When L10 NbIr is calculated with rev-vdW-DF2, the volume is 16 Å³ per atom. When it is measured, the volume is 15.68 Å³/atom (diffraction). We ran r2SCAN-L on wurtzite-stannite Cu<sub>2</sub>CdSiS<sub>4</sub> and found that its volume is 19 Å³ per atom. Experimentally, it has a volume of 19.24 Å³/atom (diffraction). When Ag7PbP3S12 (P21/c) is calculated with r2SCAN+D4, the volume is 21 Å³ per atom. In the lab, it shows a volume of 21.37 Å³/atom (293 K, diffraction). When Li3Al2 (R-3m) is calculated with revPBE, the volume is 17 Å³ per atom. When tetragonal Al1 Re2 (#139) is calculated with HSEsol, the volume is 14 Å³ per atom. When triclinic B10 Ba2 O17 (#2) is calculated with r²SCAN, the volume is 11 Å³ per atom. As measured, B10 Ba2 O17 (P-1) has a volume of 10.64 Å³/atom (296 K, diffraction). When orthorhombic Bi1 Er1 O9 W2 (#62) is calculated with GGA-PBE, the volume is 14 Å³ per atom. In experiments on it, the volume is 13.79 Å³/atom (293 K, diffraction). We ran HSE06+D3 on antifluorite lithium telluride and found that its volume is 21 Å³ per atom. Experimentally, it has a volume of 22.93 Å³/atom (diffraction). When LaFe4Sb12 (Im-3) is calculated with RPBE, the volume is 23 Å³ per atom. We ran optB86b-vdW on scheelite-type CaMoO4 (I41/a) and found that its volume is 13 Å³ per atom. Experiment gives CaMoO4 (I41/a) a volume of 12.99 Å³/atom (298 K, diffraction). When Y5Si3 (P63/mcm) is calculated with vdW-DF2, the volume is 26 Å³ per atom. When omeiite (OsAs2) (Pnnm) is calculated with SCAN, the volume is 17 Å³ per atom. As measured, it has a volume of 16.82 Å³/atom (diffraction). We ran revTPSS on monoclinic NiP2 (C2/c) and found that its volume is 14 Å³ per atom. As measured, NiP2 (C2/c) has a volume of 14.59 Å³/atom (diffraction). When orthorhombic Cs2 Hg1 Se8 Sn3 (#19) is calculated with r2SCAN+D4, the volume is 34 Å³ per atom. In experiments on Cs2 Hg1 Se8 Sn3 (P212121), the volume is 33.20 Å³/atom (293 K, diffraction). We ran rev-vdW-DF2 on orthorhombic Ba1 Fe2 Se3 (#62) and found that its volume is 23 Å³ per atom. In experiments on Ba1 Fe2 Se3 (Pnma), the volume is 25.21 Å³/atom (300 K, diffraction). When tetragonal diplatinum silicide is calculated with B3LYP, the volume is 16 Å³ per atom. In the lab, it shows a volume of 15.49 Å³/atom (diffraction).